Q: What does r2SCAN give for cubic MnFe3S4 (space group P-43m)?
A: The energy separation to the next valence band of the same spin is 0.01 eV.

Q: What does r2SCAN give for orthorhombic Th3AgC (space group Cmcm)?
A: The optical absorption per unit volume of a small spherical particle in water between 400 and 700 nm is 18 μm²/μm³ and the optical absorption per unit volume of a small spherical particle in water between 700 and 1350 nm is 3.8 μm²/μm³.

Task: estimate the r2SCAN result for rhombohedral Sc4C2O (space group R-3m).
Answer: ⟨V_Bader⟩(Sc) 13.2 Å3, ⟨V_Bader⟩(C) 17.6 Å3 and ⟨V_Bader⟩(O) 13.6 Å3

Task: estimate the r2SCAN result for orthorhombic PrCoGa (space group Pnma).
Answer: 4p-projected electron count per Ga site in the occupied bands 2.3 and gallium 4p band centre (filled states only, Fermi level at zero) -2.13 eV

Task: estimate the r²SCAN+U result for orthorhombic CaYCr2O8 (space group F222).
Answer: nearest-neighbour Cr–O distance 1.64 Å, nearest-neighbour Y–O distance 2.30 Å and nearest-neighbour Ca–O distance 2.36 Å

Q: What does r2SCAN give for hexagonal Ti5Sn3Se (space group P63/mcm)?
A: The formation energy from the elements is -0.59 eV per atom.

Q: What does r²SCAN+rVV10 give for monoclinic K2NpPu2S6 (space group C2/m)?
A: The nearest-neighbour Np–S distance is 2.71 Å, the nearest-neighbour Pu–S distance is 2.79 Å and the nearest-neighbour K–S distance is 3.21 Å.

Q: What does HSE06 give for monoclinic BiIrO4 (space group P21/c)?
A: The electron effective mass m* is 1.00 mₑ.

Task: estimate the r²SCAN+rVV10 result for orthorhombic Ag3TaTe2Se2 (space group Cmm2).
Answer: E(VB) − E(VB−1) 0.02 eV

Q: What does r2SCAN give for hexagonal MnV4S8 (space group P63/mmc)?
A: The in-plane (ab) electron effective mass is 1.5 mₑ and the me* along c is 0.84 mₑ.

Task: estimate the r2SCAN result for 99Ru Mössbauer spectroscopy of orthorhombic VRuIrPt (space group Pmmm).
Answer: Ru IS vs. Ru metal -0.14 mm/s, Ru quadrupole coupling constant -0.19 mm/s, Vzz(Ru) -2.48 ×10²¹ V/m² and EFG asymmetry parameter η at the Ru site 0.53

Q: What does r2SCAN give for tetragonal Y5Rh2Ag (space group I4/mcm)?
A: The unscreened free-electron (Drude) plasma energy is 2.18 eV, the smallest principal Drude plasma energy ħω_p is 2.07 eV, the first (lowest) plasmon energy is 11.24 eV, the plasmonic quality factor −ε1/ε2 at 633 nm is 0.24, the solar absorptance of an opaque sample is 41 % and the T_vis of a 10 nm film is 30 %.

Task: estimate the r²SCAN+rVV10 result for C14H14F2N2NiO10S2 (space group P-1).
Answer: stiffness matrix element C44 3.6 GPa, stiffness matrix element C55 13.4 GPa, stiffness matrix element C66 4.8 GPa, stiffness matrix element C14 1.0 GPa, stiffness matrix element C15 -3.6 GPa and stiffness matrix element C16 0.6 GPa

Q: What does r2SCAN give for orthorhombic LaZnGa2 (space group Cmcm)?
A: The Vzz(La) is 4.77 ×10²¹ V/m², the EFG asymmetry parameter η at the La site is 0.40, the abs(CQ) for La is 23.7 MHz, the highest-frequency La NQR line is 5.00 MHz, the Vzz(Zn) is 1.30 ×10²¹ V/m² and the EFG asymmetry parameter η at the Zn site is 0.19.

Q: What does r2SCAN give for hexagonal Pd6Sn2Se (space group P-62m)?
A: The average interband ε₂ between 800 and 2500 nm is 49.

Task: estimate the r²SCAN + spin-orbit coupling result for triclinic KAsBrF3 (space group P-1).
Answer: spin splitting ΔEVB 0.00 meV, k-linear spin-splitting coefficient of the valence band 0.00 eV Å, spin-orbit-induced spin splitting in the conduction band 0.00 meV and linear spin-splitting coefficient of the conduction band 0.00 eV Å

Q: What does r²SCAN+U give for cubic Mn3Cr4CmO12 (space group Im-3)?
A: The Vzz(Mn) is 9.77 ×10²¹ V/m², the EFG asymmetry parameter η at the Mn site is 0.33, the abs(CQ) for Mn is 78.0 MHz, the highest-frequency Mn NQR line is 22.9 MHz, the Vzz(Cr) is -0.84 ×10²¹ V/m² and the EFG asymmetry parameter η at the Cr site is 0.00.

Task: estimate the r²SCAN+rVV10 result for tetragonal La5SbTe4 (space group I4/mmm).
Answer: 5d-projected electron count per La site in the occupied bands 2.2, 4f-projected electron count per La site in the occupied bands 0.2, lanthanum 4f band centre (filled states only, Fermi level at zero) -1.95 eV, 5s-projected electron count per Sb site in the occupied bands 1.5, antimony 5s band centre (filled states only, Fermi level at zero) -9.30 eV and 5p-projected electron count per Sb site in the occupied bands 3.7

Task: estimate the r2SCAN result for orthorhombic SrCaAgSi3 (space group Fmmm).
Answer: shortest Si–Si distance 2.35 Å, nearest-neighbour Ag–Si distance 2.44 Å, nearest-neighbour Sr–Si distance 3.25 Å and nearest-neighbour Ca–Ag distance 3.30 Å

Q: What does r²SCAN shifted to the HSE06 gap give for kesterite Cu2ZnGeS4 (space group I-4)?
A: The static index of refraction (electronic only) is 2.68, the high-frequency dielectric constant ε∞ is 7.19, the index of refraction at 589 nm is 3.08, the long-wavelength birefringence is 0.015, the birefringence at a wavelength of 589 nm is 0.064 and the energy at which direct absorption first reaches 1 per micrometre is 1.99 eV.
Measurements on it find a refractive index of 2.65 (at 886 nm, variable-angle spectroscopic ellipsometry). Measurements on Cu2ZnGeS4 (phase not stated) find an electronic permittivity of 6.3 (Sellmeier extrapolation to infinite wavelength, spectroscopic ellipsometry).

Q: What does r2SCAN give for cubic Fe6NiGaN2 (space group Fm-3m)?
A: The plasma energy ħω_p is 3.11 eV, the Fermi velocity vF (rms) is 2.07 ×10⁵ m/s, the resistivity–mean free path product (ρλ) is 14.2 ×10⁻¹⁶ Ω m² and the transport spin polarization is 34 %.

Task: estimate the r²SCAN+rVV10 result for triclinic C13H18N2O2S (space group P-1).
Answer: me* at 19° from [101] 2.5 mₑ, me* at 19° from [10−1] 4.5 mₑ and effective electron mass at 13° to the b* axis 11 mₑ

Task: estimate the r2SCAN result for tetragonal SrY (space group P4/nmm).
Answer: V/N 43.5 Å3/atom

Q: What does r²SCAN+rVV10 give for 119Sn Mössbauer spectroscopy of tetragonal Tl2CdSnTe4 (space group I-42m)?
A: The isomeric shift of Sn referred to CaSnO3 or SnO2 is 1.89 mm/s, the electric quadrupole splitting at the tin nucleus is -0.03 mm/s, the Vzz(Sn) is 0.33 ×10²¹ V/m² and the EFG asymmetry parameter η at the Sn site is 0.00.